Simulation summary

With PBE, we obtain for ordered AlIn₀.₅Ga₀.₅Se₃ (R3, no. 146) a D_calc of 5.220 g/cc, a mean NN distance of 2.575 Å, an a-axis length of 6.628 Å, a c of 17.86 Å and a mean first-shell distance at the Se site of 2.624 Å. Calculations on cubic perovskite calcium stannate with PBE yield a D_calc of 5.107 g/cc, a mean NN distance of 2.202 Å, an a-axis length of 4.066 Å and an average nearest-neighbor distance at the 12-coordinate Ca site of 2.875 Å. Measurements on it find a = 3.945 Å (diffraction). Measurements on CaSnO3 (perovskite type, Pnma) find a density of 5.572 g/cm³ (X-ray cell volume). With PBEsol, we obtain for ordered Sn₀.₂₅Si₀.₇₅Se₂ (P4̄, no. 81) a D_calc of 4.302 g/cc, a mean NN distance of 2.310 Å, an a-axis length of 5.832 Å, a c of 9.472 Å and an average nearest-neighbor distance at the 4-coordinate Si site of 2.293 Å. With rev-vdW-DF2, we obtain for B₄InP₅ (R3m, no. 160) a D_calc of 3.642 g/cc, a mean NN distance of 2.020 Å, an a-axis length of 3.170 Å, a c of 49.18 Å and a mean first-shell distance at the P site of 1.951 Å.